- In3NSb2 (space group I-4m2): r²SCAN (remark: without LO-TO splitting) highest-frequency Γ mode without LO–TO splitting 329 1/cm
- carbon (C) (space group #227), under uniaxial strain of -2.4% in the [111] direction: r²SCAN (remark: without LO-TO splitting) highest-frequency Γ mode without LO–TO splitting 1396 1/cm; vs expt.: unstrained C (diamond, Fd-3m): highest zone-centre phonon = 1332 cm⁻¹ (single crystal, Raman)
- Zn4Ag2Rh (space group #139): PET-OMat-S (machine-learned potential) (remark: without LO-TO splitting) highest-frequency Γ mode without LO–TO splitting 218 1/cm
- AlTi2TaB (space group #123): PET-MAD-S 1.6 (machine-learned potential) (remark: without LO-TO splitting) highest-frequency Γ mode without LO–TO splitting 756 1/cm
- Be2SSe (space group #115), +1% (100) biaxial strain: PBEsol (remark: without LO-TO splitting) highest-frequency Γ mode without LO–TO splitting 625 1/cm
- L12 Pd3Ti (space group #221), -0.75% (111) biaxial strain: SevenNet-l3i5 (machine-learned potential) (remark: without LO-TO splitting) highest-frequency Γ mode without LO–TO splitting 222 1/cm
- TlCsO2 (space group #166): r²SCAN+D3(BJ)-ATM (remark: without LO-TO splitting) highest-frequency Γ mode without LO–TO splitting 416 1/cm
- PtMo (space group #38): HSE06 (remark: without LO-TO splitting) highest-frequency Γ mode without LO–TO splitting 235 1/cm
- Sr2Pd3Ge (space group R-3m): HSEsol (remark: without LO-TO splitting) highest-frequency Γ mode without LO–TO splitting 201 1/cm
- V2MoRe (space group F-43m): r²SCAN (remark: without LO-TO splitting) highest-frequency Γ mode without LO–TO splitting 308 1/cm
- Ga2PSb (space group #12): PET-OMAD-S (machine-learned potential) (remark: doubtful; without LO-TO splitting) highest-frequency Γ mode without LO–TO splitting 189 1/cm
- AlB2P2As (space group #119), -1.5% (100) biaxial strain: r²SCAN (remark: without LO-TO splitting) highest-frequency Γ mode without LO–TO splitting 719 1/cm
- Zn2Hg2BeSe5 (space group #119): r²SCAN (remark: without LO-TO splitting) highest-frequency Γ mode without LO–TO splitting 472 1/cm
- PdKCs2Cl5F (space group #8): PBEsol (remark: without LO-TO splitting) highest-frequency Γ mode without LO–TO splitting 453 1/cm
- Be2LiNaSb2 (space group #164), under uniaxial strain of +1.2% in the [11-20] direction: PET-OMAD-S (machine-learned potential) (remark: without LO-TO splitting) highest-frequency Γ mode without LO–TO splitting 464 1/cm
- InPt2Zn (space group #25): r²SCAN (remark: without LO-TO splitting) highest-frequency Γ mode without LO–TO splitting 191 1/cm
- IrBa2O4 (space group #139), under uniaxial strain of -1.5% in the [110] direction: HSE06 (remark: without LO-TO splitting) highest-frequency Γ mode without LO–TO splitting 610 1/cm
- Sr2Cr3As2O2 (space group I-4m2), -1% biaxial strain in the (001) plane: r²SCAN (remark: without LO-TO splitting) highest-frequency Γ mode without LO–TO splitting 506 1/cm
- LuY3B4 (space group #8): HSE06 (remark: without LO-TO splitting) highest-frequency Γ mode without LO–TO splitting 916 1/cm
- KAuSe2O8 (space group P-1), on the lattice of RbAuSe2O8: r²SCAN (remark: without LO-TO splitting) highest-frequency Γ mode without LO–TO splitting 966 1/cm
- Al4As3Bi (space group #215), keeping the Ga4As3Bi lattice: GAM (remark: without LO-TO splitting) highest-frequency Γ mode without LO–TO splitting 352 1/cm
- PtV2 (space group #69), keeping the V2Ni lattice: r²SCAN (remark: without LO-TO splitting) highest-frequency Γ mode without LO–TO splitting 378 1/cm
- MnRh2Al3 (space group P4/mmm), +1.5% biaxial strain in the (001) plane: r²SCAN (remark: without LO-TO splitting) highest-frequency Γ mode without LO–TO splitting 396 1/cm
- wakefieldite (yttrium vanadate): HISS+SOC (remark: without LO-TO splitting) highest-frequency Γ mode without LO–TO splitting 970 1/cm; vs expt.: highest zone-centre phonon = 891.1 cm⁻¹ (Raman)